compound & space group & system & theory & result & lab value \\
\hline
CaCN2 & R-3m & +1.5% uniaxial strain along [0001] & DFT (PBEsol) & lowest optical phonon frequency at Γ (imaginary shown as negative) 245.5 cm^-1; isotropic average of the lattice thermal conductivity tensor at 300 K 18.50 W/(m·K); κ$_L$ (⊥ c, 300 K) 17.24 W/(m·K); phonon thermal conductivity along the c-axis at 300 K 21.02 W/(m·K); isotropic average of the lattice thermal conductivity tensor at 300 K in the absence of isotopic disorder 18.77 W/(m·K) & - \\
trigonal TiTaCN & P3m1 & - & PET-OMat-S (machine-learned potential) & lowest optical phonon frequency at Γ (imaginary shown as negative) 168.7 cm^-1 & - \\
LaScInN3 & I4mm & - & DFT (PBEsol) & lowest optical phonon frequency at Γ (imaginary shown as negative) 83.44 cm^-1 & - \\
CuZn & Fd-3m & - & DFT (PBEsol) & lowest optical phonon frequency at Γ (imaginary shown as negative) 153.2 cm^-1 & - \\
fluorite-type LuH$_2$ & - & (001) in-plane biaxial strain of +0.75% & DFT (r2SCAN) & lowest optical phonon frequency at Γ (imaginary shown as negative) 963.3 cm^-1; ρ$_{ph}$(300 K) in the ab plane 14.32 micro-ohm cm; ρ$_c$ (phonon-limited, 300 K) 14.50 micro-ohm cm; e-ph coupling constant 0.339; electron mean free path at 300 K 9.840 nm & unstrained LuH2 (cubic fluorite, Fm-3m): resistivity 9.3 μΩ cm (295 K, four-probe resistivity) \\
tetragonal CaGaO & P4/nmm & - & SevenNet-l3i5 (machine-learned potential) & lowest optical phonon frequency at Γ (imaginary shown as negative) 71.09 cm^-1 & - \\
AlB2-type MgB$_2$ & - & at p = 5 GPa & DFT (PBEsol) & lowest optical phonon frequency at Γ (imaginary shown as negative) 358.6 cm^-1; ρ$_{ph}$(300 K) in the ab plane 5.287 micro-ohm cm; ρ$_c$ (phonon-limited, 300 K) 4.942 micro-ohm cm; e-ph coupling constant 0.561; electron mean free path at 300 K 21.58 nm & MgB2 (P6/mmm) at ambient pressure: resistivity 9.6 μΩ cm (polycrystal, 300 K), electron–phonon coupling constant 0.9 (by McMillan's formula, from measured Tc and average phonon energy, mu* = 0.1 assumed) \\
tetragonal CoNiSn$_2$ & P4/mmm & - & DFT (r2SCAN) & lowest optical phonon frequency at Γ (imaginary shown as negative) 70.57 cm^-1 & - \\
rhombohedral Ti$_3$Ta$_3$Al$_2$ & R32 & - & PET-OMat-S (machine-learned potential) & lowest optical phonon frequency at Γ (imaginary shown as negative) 78.45 cm^-1 & - \\
trigonal AlTaCN & P3m1 & - & DFT (PBEsol) & lowest optical phonon frequency at Γ (imaginary shown as negative) 148.4 cm^-1 & - \\
hexagonal Na3Sb & P63/mmc & - & DFT (PBEsol) & lowest optical phonon frequency at Γ (imaginary shown as negative) 46.05 cm^-1 & - \\
alpha-Zr & - & - & EAM (force field) & lowest optical phonon frequency at Γ (imaginary shown as negative) 86.94 cm^-1 & - \\